Simulation summary

Ba3Ru2O7 (barium ruthenium oxide) (space group I4/mmm, #139) was studied in r²SCAN, where its volume equals 14.4 Å³ per atom.
The (0 0 1) face of Ni3Pt4 intermetallic (space group I4/mmm, #139) was studied in r²SCAN, where its work function equals 5.52 eV.
Within HSE06, ZnBeSi2N4 (space group I-4) is found to have a theoretical band gap of 4.79 eV.
Within r2SCAN+rVV10, Ge3TeSe2 (space group P3m1, #156) is found to have a magnetic moment of 0.00 μB per atom.
chalcopyrite copper gallium ditelluride was studied in r²SCAN, where its density equals 5.91 g/cm³, its energy above competing phases equals -36 meV/atom and its cohesive energy equals 3.16 eV/atom. Experiment gives it a density of 5.99 g/cm³ (chalcopyrite) and a cohesive energy of 3.239 eV per atom (heat of atomization).
Y2FeGe4 (yttrium iron germanide) (space group P21, #4) was studied in r²SCAN, where its mean energy of a set of vacancies equals 1.16 eV.
Within r2SCAN+U, CuCoP2O7 (space group P1, #1) is found to have a volume of 11.0 Å³ per atom. As measured, it has a volume of 10.79 Å³/atom (293 K, diffraction).
Within r2SCAN+U, the (0001) NiAsO3 surface (space group P-31m, #162) is found to have an ionization energy of 5.86 eV.
The (0001) surface of Bi2SnTe4 (space group R-3m) was studied in r2SCAN+rVV10, where its surface energy equals 0.15 J/m².
Within r2SCAN+rVV10, thorutite (thorium titanate) is found to have a formation energy of -3.66 eV per atom. As measured, it has a formation enthalpy of -3097 kJ/mol (298 K, oxide melt drop solution calorimetry).
Within r2SCAN+rVV10, the (1 0 2) face of Y6Ga3O2 (yttrium gallium oxide) (space group I4/mmm, #139) is found to have a surface energy of 1.27 J/m².
Within r2SCAN+rVV10, CuGaTeSe (space group I212121, #24) is found to have a density of 5.84 g/cm³, an energy above competing phases of 24 meV/atom and a cohesive energy of 3.51 eV/atom.
The (1 0 0) face of Zn(IO3)2 (zinc iodate) (space group P21, #4) was studied in HSE06, as a correction to r2SCAN, where its electron affinity by HSE06 equals 3.60 eV and its ionisation energy by HSE06 at the most stable face equals 8.52 eV.
ordered Sr0.25Ca0.75Si (space group Pmm2, #25) was studied in r²SCAN, where its magnetic moment equals 0.00 μB per atom.
orthopyroxene-type cobalt(II) metasilicate was studied in r²SCAN, where its formation energy equals -2.25 eV per atom.
YZrCo6 (space group R3m) was studied in r²SCAN, where its volume equals 13.9 Å³ per atom.